* FePSe (P21/c), +1.5% uniaxial strain along [001], other dimensions held: GGA-PBEsol calculated smallest direct gap 0.575 eV
* InGaMgO₄ (R3m), +1.6% biaxial strain in (0001), no Poisson relaxation: PBEsol0 calculated smallest direct gap 4.235 eV
* MgZn₃O₄ (Pm), +0.75% [001] uniaxial strain: HSE06@PBE calculated smallest direct gap 3.104 eV [measured: MgZn3O4 (alloy, P63mc): band gap 3.83 eV (film, optical absorption)]
* In₄Se₃ (Pnnm), under +5.4% shear between [010] and [001]: r²SCAN calculated smallest direct gap 0.487 eV [measured: unstrained In4Se3 (orthorhombic, Pnnm): band gap 0.64 eV (direct)]